First-principles data

When LiBaBi [P-62m, no. 189] (-1% axial strain in the [0001] direction) is calculated with HSE06@PBE, the calculated smallest direct gap is 0.984 eV.
When CO2 [C2221, no. 20] is calculated with HSE06@PBE, the calculated smallest direct gap is 9.285 eV.
When Na2O [Pn-3m, no. 224] is calculated with HSE06, the calculated smallest direct gap is 1.768 eV.
When AuAlCl4 [C2/m, no. 12] (under 3 GPa) is calculated with HSE06@PBE, the calculated smallest direct gap is 3.202 eV.
In the lab, unstrained MgF2 (P42/mnm) shows a band gap of 12.4 eV (reflectance). When fluorite-type MgF2 (-2% axial strain in the [110] direction) is calculated with rSCAN, the calculated smallest direct gap is 8.022 eV.
We ran PBEsol on Zn2Ga3AlO8 [R-3m] (+1.5% biaxial strain in the (0001) plane) and found that its calculated smallest direct gap is 2.657 eV.
We ran HSE06@PBE on WMoO6 [Pm, no. 6] and found that its calculated smallest direct gap is 3.903 eV.
When AlSiGeTaO8 [I-4m2, no. 119] (biaxially strained by -0.5% in the (001) plane) is calculated with HSE06@PBE, the calculated smallest direct gap is 6.024 eV.